Computed values

| Crystal | Space group | System | Theory | Result | lab value |
|---|---|---|---|---|---|
| MoZrS<sub>4</sub> | R3m | tantalum incorporated on the zirconium sublattice (Ta<sub>Zr</sub>), site fraction 1/4 | r2SCAN+D3(BJ) | lattice parameter along the a axis 3.334 Å; unit-cell edge length c 36.49 Å; average bond length at the dopant site (6 nearest neighbors) 2.446 Å; change in average atomic volume -1.788 % | - |
| WZrCS | P-6m2 | oxygen incorporated on the sulfur sublattice (O<sub>S</sub>) (next to 6 Zr), site fraction 1/8 | PBEsol | lattice parameter along the a axis 3.278 Å; unit-cell edge length c 11.57 Å; average bond length at the dopant site (6 nearest neighbors) 2.511 Å; change in average atomic volume -2.183 % | - |
| InGa2P2As | P3m1 | - | PBEsol | lattice parameter along the a axis 4.000 Å; unit-cell edge length c 9.825 Å | - |
| double perovskite ReCoSr<sub>2</sub>O<sub>6</sub> | - | yttrium incorporated on the strontium sublattice (Y<sub>Sr</sub>), doped with 10% yttrium | PBE | lattice parameter along the a axis 5.595 Å; unit-cell edge length c 7.944 Å; average bond length at the dopant site (12 nearest neighbors) 2.735 Å; change in average atomic volume -0.457 % | - |
| L12 Pt<sub>3</sub>Cu | - | - | PBE | lattice parameter along the a axis 3.894 Å | - |
| GeSi<sub>4</sub> | R-3m | - | PBE | lattice parameter along the a axis 3.910 Å; unit-cell edge length c 47.86 Å | - |
| Pt<sub>3</sub>TiSi<sub>4</sub> | Pm | - | r2SCAN | lattice parameter along the a axis 5.543 Å; lattice parameter b 3.563 Å; unit-cell edge length c 6.193 Å | - |
| Ga4TeSe2S | P3m1 | - | PBE+D3(BJ) | lattice parameter along the a axis 3.816 Å; unit-cell edge length c 15.97 Å | - |
| Ba2CoWO6 | Fm-3m | - | PBEsol | lattice parameter along the a axis 8.021 Å | a = 8.108 Å (diffraction) |
| ZrSiTe | P4/nmm | - | PBEsol | lattice parameter along the a axis 3.698 Å; unit-cell edge length c 9.124 Å | a = 3.7, c = 9.51 Å |
| GaInPSb | Pmm2 | biaxially strained by -1.6% in the ordered crystal's own (001) plane | PBE | lattice parameter along the a axis 4.187 Å; lattice parameter b 4.251 Å; unit-cell edge length c 6.208 Å | - |
| MnTe | P-3m1 | lithium incorporated on the manganese sublattice (Li<sub>Mn</sub>), site fraction 1/18 | PBEsol | lattice parameter along the a axis 4.000 Å; unit-cell edge length c 6.222 Å; average bond length at the dopant site (8 nearest neighbors) 2.880 Å; change in average atomic volume 0.384 % | - |